Calculated properties

| compound | space group | case | experiment | method | remark | result |
|---|---|---|---|---|---|---|
| cubic perovskite strontium ferrate(IV) | - | +2% biaxial strain in the (001) plane | unstrained SrFeO3 (Pm-3m): saturation moment per atom = 0.7 μB (in a saturating field, 4 K, pulsed-field magnetization along [111]) | HLE17 | - | magnetic moment 0.82 μB per atom |
| Cs₂KGaF₆ | Fm-3m | +1% uniaxial strain along [001] | - | r2SCAN | - | calculated minimum vertical band gap 7.271 eV |
| BaRu₂GeP | I4mm | - | - | r2SCAN | - | calculated density 7.157 g cm⁻³; mean NN distance 2.562 Å; cell length a 4.176 Å; unit-cell parameter c 11.79 Å; average Ge-site bond length (4 nearest neighbors) 2.429 Å |
| Sn₄S₂OSe₃Te₂ | Pm | +2.4% biaxial strain in the (001) plane, other dimensions held | - | r2SCAN+rVV10 | - | mean NN distance 2.590 Å; d_min(S–first shell) 2.615 Å; maximum first-shell S–neighbour separation r_max 2.669 Å |
| Y₂CoNi₄Si₃ | P-4m2 | -2% uniaxial strain along [100] | - | PBEsol | - | magnetic moment 0.19 μB per atom |
| SiS₂ (silicon(IV) sulfide) | C2/c | - | - | PBEsol | - | electron effective mass m* 0.54 m0 |
| MgTi2O4 | Cmcm | +3% biaxial strain in the (001) plane, other dimensions held | - | r2SCAN | - | density of states N(E) averaged over approximately EF ± 0.4 eV 0.470 states/eV per atom; ΔE vs. the undeformed cell 24.91 meV/atom; mean in-plane stress σ∥ (positive = tensile) 13.14 GPa |
| HgInTeI | P3m1 | +0.8% biaxial strain in the (0001) plane | - | LDA | - | V/N 34.6 A^3/atom |
| Cd3Zn3S2Se4 | Pm | +1.6% biaxial strain in the (001) plane, other dimensions held | - | HSE06 | - | calculated minimum vertical band gap 1.718 eV |
| Ru₂CoAgAl₆ | Amm2 | - | - | r2SCAN | - | calculated density 6.414 g cm⁻³; mean NN distance 2.542 Å; cell length a 4.391 Å; cell parameter along the b axis 4.394 Å; unit-cell parameter c 14.24 Å; average Co-site bond length (14 nearest neighbors) 2.801 Å |
| Zr₃Pt₂Se₁₀ | C2/m | - | - | sX-LDA | - | calculated minimum vertical band gap 0.798 eV |
| BaSrTi2O6 | P4/mmm | -0.8% biaxial strain in the (001) plane | - | r2SCAN | - | cell length a 3.925 Å; unit-cell parameter c 7.953 Å; calculated density 5.649 g cm⁻³; mean NN distance 2.125 Å; d_min(Ba–first shell) 2.775 Å; maximum first-shell Ba–neighbour separation r_max 2.839 Å |
| Ag₅Au₂ | C2/m | +2% biaxial strain in the (100) plane | - | r2SCAN | - | cell length a 4.931 Å; cell parameter along the b axis 2.972 Å; unit-cell parameter c 16.97 Å; calculated density 12.56 g cm⁻³; mean NN distance 2.879 Å; d_min(Au–first shell) 2.879 Å |
| zinc-blende Sn₀.₅Ge₀.₅ | - | - | - | PBEsol | - | formation energy 0.03 eV atom⁻¹ |
| K₄WO₅ | I4 | - | - | DSH | - | calculated Eg 6.98 eV |
| Cd₇Se₃Te₄ | R3m | - | - | r2SCAN | - | calculated density 5.595 g cm⁻³; mean NN distance 2.732 Å; cell length a 4.516 Å; unit-cell parameter c 77.35 Å; average Se-site bond length (4 nearest neighbors) 2.704 Å |
| TiCoPtCu | Pmmm | at 6 GPa | - | PBEsol | - | V/N 12.4 A^3/atom |
| MgTiO₃ (magnesium metatitanate) | P4mm | - | MgTiO3 (geikielite, R-3): formation enthalpy = -375.8 kcal/mol | r2SCAN+rVV10 | - | formation energy -3.05 eV atom⁻¹ |
| Sc₂W₂BC₂ | P1 | - | - | r2SCAN | - | density of states N(E) averaged over approximately EF ± 0.4 eV 0.399 states/eV per atom |
| Mo₃SSe₅ | Cm | - | - | r2SCAN+D3(BJ) | doubtful | electron effective mass m* 0.62 m0 |
| ordered Ta₀.₄Nb₀.₆ | I4/mmm | on the lattice of Ta2Mo3 | - | PBEsol | - | calculated Eg 0.00 eV |
| ordered Cd₀.₆Zn₀.₄S₀.₂Te₀.₈ | Cm | - | - | LDA | doubtful: it includes the strain energy of another functional's geometry | formation energy -0.43 eV atom⁻¹ |
| C₁₄H₁₆N₂Se₆ | P-1 | at 4 GPa | - | DD-r2SCANH | - | calculated minimum vertical band gap 1.755 eV |
| AuPd4Sb | R-3m | - | - | r2SCAN | - | V/N 19.1 A^3/atom |
| LaNiO2 | P4/mmm | - | - | HSE06 | - | V/N 13.2 A^3/atom |
| HfNbSe₂Te₂ | C2/m | - | - | rev-vdW-DF2 | - | calculated density 7.397 g cm⁻³; mean NN distance 2.701 Å; cell length a 14.50 Å; cell parameter along the b axis 3.660 Å; unit-cell parameter c 6.386 Å; angle β between the conventional lattice vectors a and c 114.9 ° |
| MgCd2Te3 | Cc | +0.5% uniaxial strain along [010] | - | r2SCAN | - | hole eff. mass (directional harmonic avg.) 0.302 m0; ΔE vs. the undeformed cell 0.085 meV/atom; uniaxial stress (tension positive) 0.194 GPa |
| Hf₃Zr₃PtPd | R3 | - | - | PBEsol+DMFT | - | calculated Eg 0.00 eV |
| Co2Pd2Ni3 | Cm | - | - | r2SCAN+rVV10 | - | magnetic moment 0.98 μB per atom |
| CsHgInF6 | P312 | - | - | HSE06 | - | calculated density 4.740 g cm⁻³; mean NN distance 2.224 Å; cell length a 6.015 Å; unit-cell parameter c 6.286 Å; average In-site bond length (6 nearest neighbors) 2.093 Å |
| Ta₅Cr₃ | P4/mmm | - | - | WC | - | density of states N(E) averaged over approximately EF ± 0.2 eV 1.149 states/eV per atom |
| Sn2GeZnSe4 | Pm | - | - | rVV10 | - | Voigt–Reuss–Hill shear modulus 12.24 GPa; VRH Young's modulus 31.44 GPa; Poisson's ratio (Voigt–Reuss–Hill average) 0.284 |